crystal; space group; theory; remark; formation enthalpy [eV atom⁻¹]; experiment
scheelite-type CaMoO4; I41/a; DFT-LDA; -; -2.77; formation enthalpy -1546 kJ/mol, or -2.671 eV/atom (298 K, Kubaschewski's thermochemical tables)
Ga₇As₃Sb₄; R3m; GGA-PBEsol; -; -0.17; -
Cd₂Zn₂SSe₃; Amm2; r2SCAN+SOC; -; -0.81; -
ordered W₁.₅Mo₀.₅Ru; Cmmm; revTPSS; doubtful: it includes the strain energy of another functional's geometry; 0.20; -